{"formula": "AgMg2InTe4 (silver magnesium indium telluride)", "sg": "Pmn21, No. 31", "xc": "HSE06", "theoretical band-gap energy [eV]": 2.0}
{"formula": "KLiZnO2 (potassium lithium zinc oxide)", "sg": "C2/m, No. 12", "xc": "DD-r2SCANH with spin-orbit coupling", "DD-r2SCANH minimum direct gap minus fundamental gap [eV]": 0.00}
{"formula": "CaSn3 intermetallic", "sg": "Pm-3m, No. 221", "case": "compare: mixture", "xc": "LDA", "LDA equilibrium volume [Å³/atom]": 24.85, "E_f (LDA) [eV atom⁻¹]": -0.478, "measured": "volume = 26.49 Å³/atom (diffraction), formation enthalpy = -180 kJ/mol, or -0.4664 eV/atom"}
{"formula": "Si: silicon with 1 C and 2 H added, structure fe4f3f", "xc": "r2SCAN", "E − E_initial [eV]": -0.41}